First-principles data

MoGeSi in I4mm, W substituting for Mo, 1 in 9
functional: PBEsol
remark: doubtful: it includes the strain energy of another functional's geometry
substitution energy: 0.55 eV

CdZn5O6 in P3m1, N substituting for O (site 4 of 6), 1 in 18
functional: PBE
remark: doubtful
substitution energy: 4.47 eV

ordered HgS0.5Se0.5(11-20) surface in P3m1, no. 156, 8.5 Å slab
functional: PBE
electron affinity: 4.57 eV

Zr2NbMoN4 in Pmm2, Pb substituting for Nb, 1 in 4
functional: MACE-MPA-0 (machine-learned potential)
substitution energy: 3.88 eV

BC2N in Pmm2, neutral N-on-B antisite, 32-atom cell
functional: PBE
net spin moment of the cell: 1.984 μB
largest spin moment on one atom: 0.528 μB

SrCd in Pm-3m, no. 221, calcium substitutional on strontium, 1/16 substitution
functional: r2SCAN
density of states within about 0.4 eV of the Fermi level: 0.697 states/eV per atom

B2Te5 in I4/m, (100) surface, 3.8 Å film
functional: PBEsol+D3(BJ)
remark: doubtful: the cell's symmetry or starting geometry may have kept it from a lower structure
work function: 4.97 eV

CsRbTeBr6 in F-43m, no. 216
functional: PBEsol
bulk modulus: 13 GPa

AlPO4(001) surface in P21, no. 4, 4.5 Å slab
functional: PBEsol
ionization potential: 8.29 eV

Li4Na2HgPb in P4/mmm, no. 123, neutral mercury vacancy defect, 32-site supercell
functional: r2SCAN
density of states within about 0.4 eV of the Fermi level: 0.372 states/eV per atom

r-BN in R3m, sheet, 1 layer
functional: HSE06
calculated smallest direct gap: 6.090 eV
experiment: BN (hexagonal (h-BN), P63/mmc): smallest direct gap 6.45 eV (film, doped, 300 K, photocurrent excitation spectroscopy)

ordered TiSi0.75Ge0.25 in P2/m, no. 10, aluminum substitutional on silicon (site 2 of 3), ε_biaxial = -1%, strain plane (001) in the ordered-cell basis, Al doping level 8.33%
functional: PBE
lattice constant a: 4.325 Å
lattice constant b: 3.616 Å
lattice constant c: 7.697 Å
mean distance from the doped site to its 12 nearest neighbours: 2.758 Å
change in volume per atom: 0.446 %